{"formula": "chalcopyrite ZnSiAs2", "case": "temperature: 300", "xc": "PBEsol", "lattice thermal conductivity along c at 300 K by the Boltzmann equation in PBEsol [W/(m K)]": 17.52, "lab value": "thermal conductivity = 0.14 W/(cm K) (300 K)"}
{"formula": "double perovskite Ca2ScSbO6", "case": "temperature: 300", "xc": "PBEsol", "lattice thermal conductivity along c at 300 K by the Boltzmann equation in PBEsol [W/(m K)]": 6.20}
{"formula": "tetragonal BaSe3", "sg": "P-421m, #113", "case": "temperature: 300", "xc": "PBEsol", "lattice thermal conductivity along c at 300 K by the Boltzmann equation in PBEsol [W/(m K)]": 1.12, "lab value": "thermal conductivity = 1.07 W/(m K) (polycrystal, 295 K, total thermal conductivity of a semiconductor)"}
{"formula": "Ag2AlBSe4", "sg": "I-4", "case": "temperature: 300", "xc": "PBEsol", "lattice thermal conductivity along c at 300 K by the Boltzmann equation in PBEsol [W/(m K)]": 0.59}
{"formula": "orthorhombic Sr3TaAs3O", "sg": "Pnma, #62", "case": "temperature: 300", "xc": "PBEsol", "lattice thermal conductivity along c at 300 K by the Boltzmann equation in PBEsol [W/(m K)]": 1.70}
{"formula": "tetragonal Ga2Te5", "sg": "I4/m, #87", "case": "temperature: 300", "xc": "PBEsol", "lattice thermal conductivity along c at 300 K by the Boltzmann equation in PBEsol [W/(m K)]": 3.07}
{"formula": "monoclinic LaY3S6", "sg": "P21/m, #11", "case": "temperature: 300", "xc": "PBEsol", "lattice thermal conductivity along c at 300 K by the Boltzmann equation in PBEsol [W/(m K)]": 3.48}
{"formula": "Cd4Se3S", "sg": "Pmn21", "case": "temperature: 300", "xc": "PBEsol", "lattice thermal conductivity along c at 300 K by the Boltzmann equation in PBEsol [W/(m K)]": 6.84}
{"formula": "Rb2HgSnTe4", "sg": "I-42m", "case": "temperature: 300", "xc": "PBEsol", "lattice thermal conductivity along c at 300 K by the Boltzmann equation in PBEsol [W/(m K)]": 0.83}
{"formula": "CsCuO2", "sg": "Cmcm", "case": "temperature: 300", "xc": "PBEsol", "lattice thermal conductivity along c at 300 K by the Boltzmann equation in PBEsol [W/(m K)]": 9.08}
{"formula": "Cu2GaAlS4", "sg": "I-4", "case": "temperature: 300", "xc": "PBEsol", "lattice thermal conductivity along c at 300 K by the Boltzmann equation in PBEsol [W/(m K)]": 10.46}
{"formula": "tetragonal ordered AgGa0.5Al0.5S2", "sg": "I-4, #82", "case": "temperature: 300", "xc": "PBEsol", "lattice thermal conductivity along c at 300 K by the Boltzmann equation in PBEsol [W/(m K)]": 0.88}
{"formula": "9R-BaGeO3", "case": "temperature: 300", "xc": "PBEsol", "lattice thermal conductivity along c at 300 K by the Boltzmann equation in PBEsol [W/(m K)]": 3.28}
{"formula": "cubic ordered Mg0.75Hg0.25Te", "sg": "P-43m, #215", "case": "temperature: 300", "xc": "PBEsol", "lattice thermal conductivity along c at 300 K by the Boltzmann equation in PBEsol [W/(m K)]": 2.20}
{"formula": "orthorhombic Ga5P3Se3", "sg": "Pmm2, #25", "case": "temperature: 300, grain: 20", "xc": "PBEsol", "lattice thermal conductivity along c at 300 K by the Boltzmann equation in PBEsol [W/(m K)]": 6.47}
{"formula": "tetragonal CuZn2GaTe4", "sg": "I-42m, #121", "case": "temperature: 300", "xc": "PBEsol", "lattice thermal conductivity along c at 300 K by the Boltzmann equation in PBEsol [W/(m K)]": 12.01}
{"formula": "monoclinic Sr2CaUO6", "sg": "P21/c, #14", "case": "temperature: 300", "xc": "PBEsol", "lattice thermal conductivity along c at 300 K by the Boltzmann equation in PBEsol [W/(m K)]": 2.60}
{"formula": "CaFe2O4-type SrY2O4", "case": "temperature: 300", "xc": "PBEsol", "lattice thermal conductivity along c at 300 K by the Boltzmann equation in PBEsol [W/(m K)]": 2.62, "lab value": "thermal conductivity = 7.6 W/(m K) (polycrystal, 99% dense, 300 K, laser flash with DSC heat capacity)"}
{"formula": "Zn2SiS4", "sg": "I-4", "case": "temperature: 300", "xc": "PBEsol", "lattice thermal conductivity along c at 300 K by the Boltzmann equation in PBEsol [W/(m K)]": 9.65}
{"formula": "chalcopyrite CuGaTe2", "sg": "I-42d, #122", "case": "temperature: 300", "xc": "PBEsol", "lattice thermal conductivity along c at 300 K by the Boltzmann equation in PBEsol [W/(m K)]": 12.94, "lab value": "thermal conductivity = 0.064 W/(cm K) (chalcopyrite)"}
{"formula": "huntite-type YGa3(BO3)4", "sg": "R32, #155", "case": "temperature: 300, grain: 20", "xc": "PBEsol", "lattice thermal conductivity along c at 300 K by the Boltzmann equation in PBEsol [W/(m K)]": 4.40}